Calculations on a sheet of Sn2SSe (+0.75% biaxial strain in its plane) with PET-MAD-S 1.6 (machine-learned potential) (remark: doubtful: it relaxed to a cell whose proportions differ from the given one's by over 8%) yield an energy relative to the unstrained cell of 0.637 meV/atom and a mean in-plane stress, positive in tension of 0.287 N/m.

When Sn (Fd-3m) is measured, the band gap is 0.0 eV (α, 0 K). Calculations on α-Sn (Fd-3m) with HSE12s yield a calculated band gap of 0.00 eV.

Calculations on IrRuZnGa (F-43m) with DFT-PBEsol yield a volume of 13.4 Å³/atom.

With SOGGA11, we obtain for Hg5Se4Te (R3m) (-3% biaxial strain in the (0001) plane) an energy relative to the unstrained cell of 13.98 meV/atom and a mean in-plane stress, positive in tension of -2.169 GPa.

With DFT-r2SCAN, we obtain for Zr2V4TaMoGe4 (I4mm) (with the lattice vectors of Zr2Ti4TaMoGe4) a density of states within about 0.4 eV of the Fermi level of 0.544 states/eV per atom, a shear modulus (Hill average) of 65.46 GPa, a Young's modulus (Hill average) of 168.9 GPa, an elastic constant C11 of 305.6 GPa, an elastic constant C12 of 26.62 GPa and an elastic constant C13 of 69.51 GPa.

With DFT-r2SCAN, we obtain for Fr2Cu2Br3Cl3 (R-3m) a density of states within about 0.2 eV of the Fermi level of 0.354 states/eV per atom.

Experiment gives Cu3VO4 (I-42m) an optical gap of 1.17 eV (roughly, at an unstated temperature, by diffuse reflectance, on a powder). With DFT (LDA), we obtain for Cu3VO4 (I-42m) a calculated band gap of 0.15 eV.

Calculations on CoNi5 (P2/m) (+1.5% biaxial strain parallel to (100)) with SevenNet-l3i5 (machine-learned potential) yield a volume of 11.0 Å³/atom.

Calculations on FeGeO2 (Cm) with r²SCAN+rVV10 yield a calculated band gap of 0.79 eV.

With DFT-PBEsol, we obtain for Mg3P2O8 (Cmce) (with the lattice vectors of Mg3V2O8) (remark: doubtful) a hole mass (harmonic mean over directions) of 2.906 m_e.

With DFT-r2SCAN, we obtain for MnAu3In (P2_1/m) a calculated band gap of 0.00 eV.

Calculations on MnNi6In (P4/mmm) with SevenNet-0 (machine-learned potential) yield an elastic constant C44 of 49.66 GPa, a Poisson's ratio (Hill average) of 0.361, a longitudinal speed of sound in a polycrystal of 4.314 km/s, a transverse speed of sound in a polycrystal of 2.012 km/s and an elastic Debye temperature of 294.8 K.

Calculations on Na2TlNbO4 (I-42m) (+2% biaxial (110) strain at constant perpendicular cell length) with mBJ yield a calculated smallest direct gap of 5.014 eV.

With DFT-r2SCAN, we obtain for NbMo3Se6Te2 (P3m1) (at 6 GPa) a density of states within about 0.4 eV of the Fermi level of 0.280 states/eV per atom.

With DFT-PBEsol, we obtain for Al7PAs2Sb4 (R3m) (under 6 GPa) a mean electron mass of 0.33 m_e.

With DFT-PBEsol, we obtain for Ba3Nb2TiO9 (P-3m1) a volume of 13.2 Å³/atom.

With SOGGA11, we obtain for Co3Ge (Cmcm) ((001)-layered antiferromagnetic order) a net moment of 0.00 μB/atom.

With r²SCAN+rVV10, we obtain for β-SnSe (Cmcm) (remark: doubtful: the gap is so narrow that the bands may be inverted) a mean electron mass of 0.19 m_e.

With r²SCAN+D3(BJ), we obtain for CuC2N3 (Cmcm) (+2% [001] uniaxial strain) a volume of 12.8 Å³/atom.

With MACE-MPA-0 (machine-learned potential), we obtain for Ni5PbGe (P4/mmm) a lowest optical phonon at the zone centre (negative if imaginary) of 78.25 cm⁻¹.

With DFT-HSE06, we obtain for Cs2SnPbSe6 (P1) (+2% biaxial (001) strain at constant perpendicular cell length) (remark: doubtful: it relaxed to a cell whose proportions differ from the given one's by over 8%) a calculated smallest direct gap of 1.514 eV, a hole mass (harmonic mean over directions) of 2.009 m_e, an energy relative to the unstrained cell of 2.974 meV/atom and a mean in-plane stress, positive in tension of 0.617 GPa.

With r²SCAN+rVV10+SOC, we obtain for Nb3Ru5Ni4 (Pmmm) (-2% biaxial strain parallel to (100)) a density of states within about 0.4 eV of the Fermi level of 0.759 states/eV per atom, an energy relative to the unstrained cell of 13.74 meV/atom and a mean in-plane stress, positive in tension of -8.533 GPa.

With DFT-HSE06, we obtain for Cu5S4Te (I-4) a calculated band gap of 0.00 eV.

With DD-r²SCANH, we obtain for CsCaSbCl6 (P312) (+1% biaxial strain parallel to (0001)) an onset of strong absorption (10 per μm) of 5.974 eV, a reflectance at 589 nm of 6.457 %, a refractive index at 589 nm of 1.681, an extinction coefficient at 589 nm of 0.000, a refractive index at 193 nm of 1.636 and an extinction coefficient at 193 nm of 1.972.

With DFT-r2SCAN, we obtain for TaCoIr (Pmmm) an energy of formation of -0.40 eV/atom.

In the lab, unstrained SnO (P4/nmm) shows a band gap of 0.7 eV. Calculations on SnO (Pnma) (with the lattice vectors of PbO) with sX-LDA yield a calculated band gap of 1.63 eV.

Calculations on Hg5CdS3Se3 (P3m1) with Stillinger-Weber (force field) yield a bulk modulus of 59 GPa.

Calculations on SrCaNI (R3m) with DFT-PBEsol yield an energy of formation of -1.29 eV/atom.

Calculations on UCo2Ge2 (I4/mmm) (+2.4% biaxial strain parallel to (001)) with DFT-r2SCAN yield a net moment of 0.83 μB/atom.

With DFT-r2SCAN, we obtain for CrCu3 (Pmmn) (remark: not the ground state; doubtful: it includes the strain energy of another functional's geometry) an energy of formation of 0.17 eV/atom.

Calculations on C10H8N2Se2 (P21/c) with rVV10 yield a calculated smallest direct gap of 2.451 eV.

With rVV10, we obtain for K2Sc2Bi2S (I4/mmm) a volume of 31.6 Å³/atom.